DFT results

- bismuth ruthenium iron oxide (Bi2RuFeO6) [R3], uniaxial strain ε = -0.8% along [0001]: PBEsol D(E) averaged from about 0.2 eV below to about 0.2 eV above EF 0.693 states/eV per atom, spin polarization near EF 13.38 %, highest spin moment of any atom 3.592 μ_B
- ordered PbS0.25Se0.75 [P4/mmm]: PET-MAD-S 1.6 (machine-learned potential) formation energy -0.69 eV per atom
- yttrium nickel antimonide (YNi5Sb) [Pnma]: PBE volume per atom 14.3 Å^3/atom
- potassium yttrium hafnium oxide (KYHf2O6) [Amm2]: r2SCAN hole effective mass mh* harmonically averaged over directions 1.570 m0
- SnGeSi6O16 [C2]: PBEsol a-axis length 15.87 Å, length of lattice vector b 7.135 Å, lattice parameter c 7.161 Å, volumetric mass density 2.819 g/cm^3, mean nearest-neighbour distance 1.652 Å, β (conventional cell) 116.5 degrees
- VPd3Ni2SiGe2 [Pm], -2.4% biaxial strain in the (001) plane: revPBE total magnetic moment per atom 0.18 μ_B/atom
- MgSiO3 [C2/m], +2% biaxial strain in the (001) plane, other dimensions held: PBEsol electron band mass 0.37 m0
- ordered Ge0.5Si0.5S2 [I-4], uniaxial strain ε = -1.5% along [001]: PBE mean strain normal to the load axis 0.749 %
- copper scandium oxide (CuScO2) [P6_3/mmc], using the CuGaO2 cell parameters: HSE06 theoretical electronic band gap 3.40 eV [experiment: unstrained CuScO2 (3-layer polytype, R-3m): optical gap 3.88 eV (powder, UV-vis absorption spectra)]
- InBAsP [Pmn2_1], biaxially strained by -1.6% in the (001) plane: HSE06@PBE theoretical minimum direct band gap 0.893 eV
- GaIn2BN4 [Cm], at 4 GPa: HSE06@PBE theoretical minimum direct band gap 1.382 eV
- ordered Mo0.875W0.125 [Im-3m], uniaxial strain ε = -3% along [001]: PBE D(E) averaged from about 0.2 eV below to about 0.2 eV above EF 0.562 states/eV per atom
- 2H graphite (C): LDA (remark: without LO-TO splitting) highest-frequency Γ mode without LO–TO splitting 1612 1/cm [experiment: highest zone-centre phonon 1588 cm⁻¹ (graphite, E1u infrared-active mode, infrared spectroscopy)]
- scandium indium aluminum nitride (Sc2InAl3N6) [Amm2], biaxially strained by +1% in the (001) plane: PET-OMAD-S (machine-learned potential) volume per atom 10.2 Å^3/atom
- nickel chromium oxide (NiCrO3) [R3]: PBE formation energy -1.40 eV per atom
- zirconium molybdenum iron silicide (ZrMo3Fe3Si6) [Cmm2], under 20 GPa pressure: PW91 (remark: not the ground state) D(E) averaged from about 0.4 eV below to about 0.4 eV above EF 0.734 states/eV per atom
- MgZnSe2 [R-3m], at 0.5 GPa: LDA (remark: doubtful; without LO-TO splitting) highest-frequency Γ mode without LO–TO splitting 284 1/cm
- cesium lithium silver chloride (Cs2LiAgCl4) [P4mm]: PBEsol a-axis length 4.911 Å, lattice parameter c 9.594 Å, volumetric mass density 3.749 g/cm^3, mean nearest-neighbour distance 2.700 Å
- W-Os-Al compound WOs2Al [Fm-3m]: r2SCAN theoretical electronic band gap 0.00 eV
- K2SeOF4 [Cmcm]: optB88-vdW theoretical minimum direct band gap 5.225 eV
- ordered AlP0.2As0.8 [I-4], biaxially strained by -1.5% in the (001) plane: GFN1-xTB (tight binding) volume per atom 21.3 Å^3/atom
- cadmium tin oxide (CdSn2O5) [Cmcm], biaxially strained by -4.5% in the (001) plane: PBE E_strain 47.29 meV per atom, mean biaxial stress (tension positive) -11.43 GPa
- Sr2PbRuO6 [P4/mmm]: SevenNet-0 (machine-learned potential) (remark: without LO-TO splitting) highest-frequency Γ mode without LO–TO splitting 662 1/cm
- Pb4SSe2Te [Pmm2], biaxially strained by -3% in the (001) plane: GFN1-xTB (tight binding) (remark: doubtful: it relaxed to a cell whose proportions differ from the given one's by over 8%) E_strain 3.646 meV per atom, mean biaxial stress (tension positive) -0.453 GPa
- sodium lead tin oxide (Na2PbSnO4) [P-6m2]: SevenNet-l3i5 (machine-learned potential) single-crystal elastic constant C11 83.74 GPa, single-crystal elastic constant C12 84.31 GPa, single-crystal elastic constant C13 22.63 GPa, single-crystal elastic constant C33 133.8 GPa, single-crystal elastic constant C44 31.56 GPa
- CdHgSSe [R3m]: MACE-MPA-0 (machine-learned potential) formation energy -0.39 eV per atom
- tin carbide (Sn7C) [P-43m]: PET-MAD-S 1.6 (machine-learned potential) volume per atom 29.5 Å^3/atom
- ordered Hf0.5Ti0.5O2 [Pmn2_1], under 4 GPa pressure: PBE maximum first-shell bond length around titanium 2.018 Å, change in cell volume -1.832 %
- Sr2LuMn3O7 [Pmmm]: r2SCAN total magnetic moment per atom 0.96 μ_B/atom
- NaLiAg2In4S8 [C2]: PBEsol electron band mass 0.17 m0
- tungsten manganese cobalt phosphide (WMnCo2P2) [Pmn2_1], biaxially strained by +3% in the (100) plane: PBEsol a-axis length 3.421 Å, length of lattice vector b 5.973 Å, lattice parameter c 6.864 Å, volumetric mass density 9.910 g/cm^3, mean nearest-neighbour distance 2.295 Å, smallest first-neighbour distance of cobalt 2.205 Å
- cubic perovskite KSnI3 [Pm-3m]: LDA volume per atom 43.6 Å^3/atom